Calculated properties

In experiments on bulk GaAs0.6P0.4 (alloy, F-43m), the band gap is 1.91 eV (300 K). With revPBE, we obtain for the Ga5P2As3(0 1 0) surface [Cm] (5.9 Å thick film) (remark: doubtful: the k-points may have missed a band edge, or a crossing of bands) a calculated minimum direct band gap of 0.773 eV.
Calculations on PtZrSi [F-43m] with HSE06@PBE yield a calculated minimum direct band gap of 2.425 eV.
With HSE06@PBE, we obtain for SnSrO2 [P21/m] a calculated minimum direct band gap of 2.794 eV.
As measured, FeAsS (P21/c) has a band gap of 0.78 eV. With DFT (r2SCAN), we obtain for FeAsS [P21/c] a calculated minimum direct band gap of 1.113 eV.
Measurements on bulk GeO2 (rutile, P42/mnm) find a band gap of 4.68 eV. Calculations on the α-cristobalite germania(0 0 1) surface [P41212] (7.2 Å thick film) with PBE0@PBE yield a calculated minimum direct band gap of 4.829 eV.
With DFT (r2SCAN), we obtain for the Si3GeSn2(1 0 0) surface [Imm2] (8.2 Å layer with hydrogen surface passivation) a calculated minimum direct band gap of 1.110 eV.
With DFT (r2SCAN), we obtain for the SiC3(11-20) surface [R3m] (5.6 Å thick film) a calculated minimum direct band gap of 0.524 eV.
Measurements on CdTe (wurtzite, P63mc) find a band gap of 1.53 eV (nanostructure, micro-photoluminescence). Calculations on the (11-20) surface of wurtzite CdTe [P63mc] (4.6 Å film) with hybrid DFT (HSE06) yield a calculated minimum direct band gap of 3.058 eV.
With DFT (PBE), we obtain for the Ga2InSb3(0 1 0) surface [Imm2] (20.2 Å thick film) a calculated minimum direct band gap of 0.239 eV.
As measured, bulk In2O3 (bixbyite, Ia-3) has a band gap of 2.9 eV (direct). With PBE+D3(BJ), we obtain for the corundum-type indium(III) oxide(0001) surface (7.4 Å thick film) a calculated minimum direct band gap of 1.501 eV.
When bulk Si (diamond, Fd-3m) is measured, the smallest direct gap is 3.4 eV (approximate). With HSEsol, we obtain for the diamond cubic silicon(1 1 1) surface [Fd-3m] (12.6 Å layer with hydrogen surface passivation) a calculated minimum direct band gap of 2.444 eV.
Calculations on hafnium orthosilicate [Cmmm] with MS2 yield a calculated minimum direct band gap of 2.021 eV.
With rVV10, we obtain for the B2NP(11-20) surface [R3m] (5.8 Å thick film) (remark: doubtful: the cells may differ in a second way, such as a distortion that only some of them made, so their differences needn't come from the stated change) a calculated minimum direct band gap of 1.189 eV.
Calculations on Ga3InSe4 [Cm] with HSE06@PBE yield a calculated minimum direct band gap of 1.217 eV.
With HSE06@PBE, we obtain for InAlO3 [P63/mmc] a calculated minimum direct band gap of 4.355 eV.
Experimentally, bulk CaO (NaCl structure, Fm-3m) has a smallest direct gap of 6.88 eV (2 K, at X). With DFT (LDA), we obtain for the (001) surface of rock-salt CaO [Fm-3m] (19.4 Å film) a calculated minimum direct band gap of 3.319 eV.
Calculations on the cubic CsO4Cl(0 0 1) surface (12.1 Å thick film) with revTPSS yield a calculated minimum direct band gap of 5.985 eV.
With hybrid DFT (HSE06), we obtain for a sheet of thorium tritelluride [P21/m] (2-layer stack) a calculated minimum direct band gap of 1.359 eV.
With PW91, we obtain for the AlNO4(0 0 1) surface [P21] (7.9 Å thick film) a calculated minimum direct band gap of 1.764 eV.
Calculations on the Hf2N2O(1 0 1) surface [I4/mmm] (3.7 Å thick film) with HSE06@PBE yield a calculated minimum direct band gap of 4.604 eV.
Measurements on MgZnO2 (alloy, P63mc) find a band gap of 4.5 eV (film). Calculations on the (11-20) surface of MgZnO2 [P-6m2] (3.5 Å film) with HSE06@PBE yield a calculated minimum direct band gap of 4.170 eV.
With PBE0@PBE, we obtain for a sheet of HfSSe [P3m1] (3-layer stack) (remark: doubtful: the k-mesh, or the interpolation on it, may be too coarse) a calculated minimum direct band gap of 3.179 eV.
With HSE06@PBE, we obtain for the HZO(0 1 0) surface [Pc] (10.1 Å thick film) a calculated minimum direct band gap of 5.327 eV.
Calculations on the (110) surface of antifluorite Li2S [Fm-3m] (8.1 Å film) with DFT (PBEsol) yield a calculated minimum direct band gap of 3.533 eV.